DFT results

According to r2SCAN, GaV4S8 [F-43m] (remark: without LO-TO splitting) has a highest Γ-point phonon frequency of 457 cm⁻¹. Experimentally, it has a highest zone-centre phonon of 443 cm⁻¹ (the highest of the infrared-active modes, at 100 K, by infrared reflectivity, on a single crystal). At the r2SCAN+rVV10 level, orthorhombic ordered Sr$_{0.25}$Ca$_{0.75}$Se [No. 65] (at a temperature of 300 K) shows a frequency at 50% cumulative lattice thermal conductivity of 61 cm⁻¹ and a frequency at 90% cumulative lattice thermal conductivity of 128 cm⁻¹. According to r2SCAN+U, orthorhombic MgScMoO$_{4}$ [No. 74] has a phonon free energy at 50 K of 70 meV/atom, a phonon free energy at 100 K of 69 meV/atom, a phonon free energy at 200 K of 62 meV/atom, a phonon free energy at 298 K of 49 meV/atom, a phonon free energy at 600 K of -27 meV/atom and a phonon free energy at 1000 K of -184 meV/atom. According to r2SCAN, trigonal AgMgIrF$_{6}$ [No. 163] (at a temperature of 300 K) has a force from third-order IFCs as % of that from second-order IFCs at classical thermal displacements of 19, a percentage contribution of four-phonon processes to the scattering of heat-carrying phonons of 15 and a wave-like tunneling share of κ$_{L}$ in percent of 13. According to r2SCAN and r2SCAN+rVV10, monoclinic Mg(HSeO$_{3}$)$_{2}$·4H$_{2}$O [No. 15] has a static k value of 5. According to r2SCAN, tetragonal AlTiNbO$_{6}$ [No. 102] has a refractive index for light polarized perpendicular to the c axis of 2.303 and a n (E ∥ c) of 2.471. At the r2SCAN level, monoclinic Cu$_{2}$CdSiSeS$_{3}$ [No. 8] (at a temperature of 600 K) shows a Λ$_{median}$ of heat-carrying phonons of 62 nm, a median velocity of the phonons responsible for heat conduction of 2.4 km s⁻¹ and a τ$_{median}$ of heat-conducting phonons of 22 ps. At the r2SCAN+U and HSE06 level, triclinic In$_{2}$CrF$_{6}$ [No. 2] shows a highest polar longitudinal optical phonon frequency of 584 cm⁻¹.